First-principles data

According to DFT-r2SCAN, double perovskite NbLuCa2O6 has a calculated density of 5.77 g/cm3, an energy relative to the most stable decomposition products of -5 meV/atom and a cohesive energy of 6.60 eV/atom. According to r²SCAN+rVV10, the Al3Sc2(120) surface (space group Fdd2, No. 43) has a WF of 4.2 eV. At the DFT-r2SCAN level, TiHfCN (space group R3m, No. 160) shows a computed energy band gap of 0.0 eV. At the DFT-r2SCAN level, WTb16P15 (space group Im-3m, No. 229) shows an E_f of -1.6 eV/atom. According to DFT-r2SCAN, Al16Co8O (space group R-3m, No. 166) (nonmagnetic calculation) has an average volume per atom of 13 Å3/atom. At the DFT-PBEsol level, β-GaNi shows a total magnetic moment per atom of 0.0 μB per atom. According to r²SCAN+rVV10, Ga9Ni2Sc3 (space group Immm, No. 71) has an E_f of -0.6 eV/atom. At the DFT (LDA) level, Pd7Se2 (space group P21/c, No. 14) (compare: mixture) shows a volume V calculated within the local density approximation (LDA) of 14.90 Å3/atom and a LDA formation energy of -0.173 eV/atom. In the lab, Pd7Se2 (P21/c) shows a volume of 15.46 Å³/atom (diffraction). At the DFT-r2SCAN level, MoZrO4 (space group I41/amd, No. 141) shows a calculated density of 6.63 g/cm3, an energy relative to the most stable decomposition products of 128 meV/atom and a cohesive energy of 6.58 eV/atom. According to GW (G0W0 from r²SCAN), Ti8Zn7HgN16 (space group P1, No. 1) (start: r²SCAN) has a computed energy band gap of 3.4 eV. At the DFT-r2SCAN level, the AuPd4B(100) surface (space group C2/c, No. 15) shows a WF of 4.8 eV. At the DFT-r2SCAN level, Ta2SiC (space group P63/mmc, No. 194) (nonmagnetic calculation) shows a calculated density of 12.17 g/cm3, a cohesive energy of 7.62 eV/atom and an electronic DOS g(E_F) of 0.282 per eV per atom. At the DFT-PBEsol level, TlPd7Sm8Sb16 (space group I-4m2, No. 119) shows a calculated density of 9.06 g/cm3, an energy relative to the most stable decomposition products of 29 meV/atom and an electronic DOS g(E_F) of 0.56 per eV per atom. At the DFT-r2SCAN level, the Ni2LaP2(001) surface (space group I4/mmm, No. 139) (nonmagnetic calculation) shows a WF of 1.9 eV. At the DFT-r2SCAN level, Mo4W3Nb2 (space group I4/mmm, No. 139) shows a G-modulus of 115 GPa and a Young's modulus E of 302 GPa. At the DFT-r2SCAN level, the Ga3Co2Nd(100) surface (space group Cmcm, No. 63) (remark: on the NdGa side of (100), with the saddle 0.24 eV below the gas) shows an activation barrier E_a for dissociative adsorption of NH3(g) calculated with the r2SCAN functional of 0.00 eV. At the r²SCAN+rVV10 level, the TiNa2Br6(0001) surface (space group R-3, No. 148) shows an electron affinity χ from a semilocal functional of 5.53 eV and a depth of the valence band maximum below the vacuum level in semilocal DFT of 7.30 eV. According to an optimally tuned hybrid with spin-orbit coupling, ZnTe has a computed energy band gap of 2.3 eV. In experiments on ZnTe (F-43m), the band gap is 2.25 eV (zinc blende). At the DFT-r2SCAN level, the (102) surface of Cr3Pd13 (space group I4/mmm) (remark: on (102), next to Cr and Pd) shows a r2SCAN energy of H2S fragments coadsorbed on neighboring sites of -1.92 eV. According to DFT-HSE06, ScCuSrSe3 (space group Cmcm, No. 63) has a computed smallest direct band-gap energy E_g,dir of 1.82 eV and a computed electronic band gap E_g with SOC included of 1.46 eV. According to DFT-r2SCAN, the Hg27S26Cl(110) surface (space group F-43m, No. 216) has a surface energy γ of 0.2 J/m². At the the study of a defect in HSE06 (with r²SCAN's lattice and size correction) level, an interstitial nickel atom (Ni(i)) in MoGa2O6 (space group P42/mnm, No. 136) shows a deepest defect level from the nearest band edge (HSE06) of 0.86 eV. At the r²SCAN, against HSE06's band edges level, interstitial Ag in alpha-SrSiO3 (space group C2/c) shows an E_C − E_D of 1.84 eV, an acceptor ionisation energy (E_A − E_V) of 4.85 eV and an energy separation between the deepest defect level and the nearest band edge of 1.84 eV. According to DFT-r2SCAN, the (11-20) surface of Pt9Ag17Al (space group R3m) has a surface energy γ of 1.4 J/m².